First-principles data

- Rb2CdF4 [I4/mmm, #139], +0.8% isotropic strain within the (001) plane: HSE06 theoretical band gap 5.94 eV
- ScRuCo2C [P4/mmm, #123]: PBEsol lowest optical phonon at the zone centre (negative if imaginary) 155.0 cm⁻¹
- NaSrCdBi [F-43m, #216]: mBJ (remark: doubtful: the gap is so narrow that the bands may be inverted) electron effective mass 0.18 m_e
- gallium mononitride (GaN) [R3m, #160], P = 2.5 GPa: PBEsol (remark: without LO-TO splitting) highest zone-center phonon 714 cm-1 [measured: GaN (F-43m) at ambient pressure: highest zone-centre phonon 552 cm⁻¹]
- gamma-H4NBr [P4/nmm], +1.5% uniaxial strain along [100], other dimensions held: PBEsol+D3 energy relative to the unstrained cell 0.333 meV/atom, uniaxial stress, positive in tension 0.703 GPa
- VMnAl2 [F-43m]: PBEsol lowest optical phonon at the zone centre (negative if imaginary) 212.1 cm⁻¹
- BaYSe2F [P4/mmm, #123]: LDA formation energy -2.63 eV/atom
- CuBSe2 [C2/m]: HSE06 volume 19.0 Å³/atom
- ScCuO2 [C2/m]: GW (G0W0 from r2SCAN) theoretical band gap 3.43 eV [measured: ScCuO2 (phase not stated): optical gap 3.3 eV]
- SnPt2S4Se2 [P3m1, #156], -3% axial strain in the [1-100] direction: r2SCAN+D3(BJ) lattice constant a 3.564 Å, lattice constant c 16.72 Å, density 7.050 g/cm³, mean distance to the nearest neighbour 2.457 Å, shortest distance from Se to its first shell of neighbours 2.466 Å, longest distance from Se to its first shell of neighbours 2.657 Å
- scandium sesquitelluride (Sc2Te3) [C2/c, #15]: HSE06 volume 30.1 Å³/atom [measured: Sc2Te3 (Fddd): volume 29.41 Å³/atom (298 K, diffraction)]
- SrMgCdInSn [C2, #5]: r2SCAN volume 27.6 Å³/atom
- A15 V3Si [Pm-3n]: AM05 density of states within about 0.2 eV of the Fermi level 1.553 states/eV per atom
- Cd6SeS3Te2 [C2, #5]: LDA theoretical band gap 0.31 eV
- wolframite-type scandium orthotantalate [P2/c, #13], -3% axial strain in the [010] direction: GW (G0W0 from HSE06) theoretical smallest direct gap 6.443 eV
- V2WC2 [R3m, #160]: PBEsol density of states within about 0.2 eV of the Fermi level 0.661 states/eV per atom, shear modulus (Hill average) 147.8 GPa, Young's modulus (Hill average) 380.3 GPa, elastic constant C11 517.8 GPa, elastic constant C12 136.6 GPa, elastic constant C13 225.4 GPa
- Pb6CdSe7 [I4/mmm, #139]: PBEsol bulk modulus 53 GPa
- ordered CrIn0.5Ga0.5O4 [Imm2, #44]: HSE06 volume 10.3 Å³/atom
- Sr2BN2Cl [R-3m, #166]: PET-OMat-S (machine-learned potential) lowest optical phonon at the zone centre (negative if imaginary) 49.54 cm⁻¹, mean lattice thermal conductivity at 300 K 4.082 W/(m K), lattice thermal conductivity across the c axis at 300 K 5.035 W/(m K), lattice thermal conductivity along the c axis at 300 K 2.176 W/(m K), mean lattice thermal conductivity at 300 K with a single isotope of each element 4.139 W/(m K)
- ordered Cs0.5Rb1.5Se [P-4m2, #115]: r2SCAN lattice constant a 5.771 Å, lattice constant c 8.160 Å, density 3.344 g/cm³, mean distance to the nearest neighbour 3.522 Å
- orthorhombic silver aluminium oxide, +1.5% axial strain in the [001] direction: PET-OMat-S (machine-learned potential) volume 13.2 Å³/atom [measured: unstrained AgAlO2 (Pna21): volume 12.73 Å³/atom (diffraction)]
- Ti4PtLi [P4/mmm, #123], (110) biaxial strain, ε∥ = -2.4%, ε⊥ = 0: PET-OMat-S (machine-learned potential) (remark: without LO-TO splitting) highest zone-center phonon 415 cm-1
- Na3Sc2AlSb3H3 [R3, #146]: PBEsol volume 21.8 Å³/atom
- Ti4Ni4In2BiSb [I-4, #82]: WC hole mass (harmonic mean over directions) 0.976 m_e
- TiIr2Ga [Fm-3m]: LDA theoretical band gap 0.00 eV
- CdZn2S3 [Cc, #9]: HSE12 volume 21.6 Å³/atom
- In2TiF6 [C2/m, #12]: WC electron effective mass 1.44 m_e
- MgPd2Cd [Fm-3m]: PBEsol density of states within about 0.2 eV of the Fermi level 0.414 states/eV per atom, mean Fermi velocity 7.921 10⁵ m/s, Drude plasma energy (mean over directions) 7.212 eV, resistivity times mean free path, ρλ (mean over directions) 8.716 10⁻¹⁶ Ω m²
- ordered CdSi0.5Ge0.5P0.5As1.5 [P1, #1]: PET-OMat-S (machine-learned potential) formation energy -0.11 eV/atom
- Sc6YGaO12 [R-3, #148]: HSE06 formation energy -3.49 eV/atom
- PbGe2Si5 [I-42m, #121]: vdW-DF-C09 lowest optical phonon at the zone centre (negative if imaginary) 66.60 cm⁻¹
- Zn2ZrO4 [Fd-3m]: HSE06 theoretical band gap 4.61 eV